Simulation summary

Formula, Symmetry, System, measured, Theory, Remark, Result
LiS, P63/mmc, -, -, HSE06, -, calculated minimum vertical band gap 2.195 eV
LiVS₂, No. 12, -, -, vdW-DF-cx, -, density of states N(E) averaged over approximately EF ± 0.4 eV 0.612 states/eV per atom; maximum spin magnetic moment on a single atom 1.502 μ_B
vacancy-ordered double perovskite K2TiCl6, Fm-3m, +1.6% uniaxial strain along [110], unstrained K2TiCl6 (Fm-3m): volume = 26.08 Å³/atom (diffraction), PBEsol, -, volume per atom 25.7 Å3/atom
Cd₃Ga₂SnO₈, No. 8, +2% biaxial strain in the (100) plane, -, PBE, -, a 18.04 Å; unit-cell edge length b 3.468 Å; cell length c 6.166 Å; mass density 6.278 g cm⁻³; mean nearest-neighbor separation 2.055 Å; shortest Cd nearest-neighbour distance 2.173 Å
WVO₄, No. 65, +2.4% uniaxial strain along [100], -, r2SCAN, -, magnetic moment 0.36 μ_B/atom
PbCdTe₂, No. 166, -, -, PET-MAD-S 1.6 (machine-learned potential), -, c44 21.15 GPa; polycrystalline Poisson's ratio ν (Hill average) 0.320; longitudinal acoustic velocity (polycrystalline average) 2.974 km/s; transverse acoustic velocity vT in polycrystalline form 1.530 km/s; elastic Debye temperature θD 161.6 K
SrHfP₂, No. 166, at 1 GPa, -, LDA, -, density of states N(E) averaged over approximately EF ± 0.2 eV 0.160 states/eV per atom; average electron speed at the Fermi level 6.243 10⁵ m/s
collapsed tetragonal CaFe₂As₂, No. 139, -0.8% biaxial strain in the (110) plane, -, PBEsol, -, density of states N(E) averaged over approximately EF ± 0.2 eV 0.480 states/eV per atom; elastic strain energy 1.465 meV per atom; average in-plane stress (σxx + σyy)/2 (tensile > 0) -1.778 GPa
YAlO₃, No. 155, "+2.4% uniaxial strain along [1-100], other dimensions held", -, PBEsol, without LO-TO splitting, highest Γ-point phonon frequency 674 cm-1
NaLaZr₂O₆, No. 225, -, -, PBE0@PBE, -, calculated minimum vertical band gap 5.428 eV
GeSi₃O₈, No. 149, -, -, MACE-MPA-0+D3(BJ) (machine-learned potential), -, ΔEf -2.67 eV per atom
GaSb₃Se₂Te₄, No. 8, -, -, PBEsol, -, average of the 6 shortest interatomic distances from the Ga site 2.925 Å
CrNbAs₂Cl₂, No. 187, -, -, LDA, -, density of states N(E) averaged over approximately EF ± 0.4 eV 0.397 states/eV per atom
CuPbAlAs₂, No. 47, -, -, r2SCAN, -, volume per atom 25.8 Å3/atom
ZrSSe, No. 156, -, -, PBE+D3(BJ), -, bulk modulus K 39 GPa
TaWS₂Se₂, No. 156, -, -, rSCAN, -, density of states N(E) averaged over approximately EF ± 0.2 eV 0.407 states/eV per atom